## (20$\bar{1}$)-oriented Sc$_2$Co$_3$Si$_5$ surface in C2/c
DFT-r2SCAN results
work function φ: 4.35 eV

## Lu$_6$Mn$_{23}$ in Fm$\bar{3}$m
DFT-r2SCAN results
total magnetic moment per atom: 1.19 Bohr magnetons per atom
expt.: saturation moment per atom 0.317 μB (spontaneous magnetization)

## ordered HgSe$_{0.5}$S$_{0.5}$ in I$\bar{4}$2d
DFT-r2SCAN results
total magnetic moment per atom: 0.00 Bohr magnetons per atom

## ZnCr5Se8 in C2/m, (51-2) surface
DFT-r2SCAN results
work function φ: 5.02 eV

## SrLaCd in I4/mmm
r²SCAN, with independent particles results
imaginary part of the film's refractive index at 193 nm: 1.53
refractive index n of the film at 193 nm: 0.84
thickness needed to block 193 nm light to OD 3: 75 nm

## LiInTe$_2$ in I$\bar{4}$2d
r²SCAN with independent particles and HSE06's gap, at 589 nm results
birefringence at 589 nm (if below the direct band gap): 0.004
refractive index n at 589 nm (below the direct band gap): 2.87

## K$_2$GeAs$_2$ in Ibam
DFT-HSE06 results
calculated electronic band gap: 1.59 eV

## (10$\bar{1}$)-oriented Ag$_2$HgGeTeS$_3$ surface in P1
r²SCAN+rVV10 results
specific surface energy: 0.36 J m⁻²

## t-HfO$_2$
DFT-HSE06 results
calculated smallest valence-to-conduction band separation at the same k-point: 6.45 eV
calculated energy gap including spin-orbit interaction: 6.37 eV
expt.: HfO2 (monoclinic, P21/c): smallest direct gap 5.61 eV (powder, 300 K, diffuse reflectance); HfO2 (phase not stated): band gap 5.8 eV (approximate)

## Na$_3$Rh$_4$Ga$_4$ in I$\bar{4}$3m
DFT-r2SCAN results
heat of formation: -0.36 eV/atom

## HoAsO$_4$ in I4$_1$/amd
Boltzmann equation in r²SCAN results
coherence fraction κ$_C$/(κ$_P$ + κ$_C$) at 300 K from r2SCAN BTE calculations: 3.00 %
max-to-min anisotropy ratio of the phonon thermal conductivity at 300 K from r²SCAN BTE calculations: 1.28
r2SCAN BTE phonon thermal conductivity κ$_{ph}$ in the direction of poorest heat conduction at 300 K: 10.16 W m⁻¹ K⁻¹
⟨Γ/ω⟩ (phonon BTE, r2SCAN, 300 K): 1.30 %
orientationally averaged κ$_{lat}$ at 300 K from r2SCAN: 11.1 W m⁻¹ K⁻¹

## (11$\bar{1}$)-oriented BiIrO$_4$ surface in C2/c
DFT-r2SCAN results
specific surface energy: 1.02 J m⁻²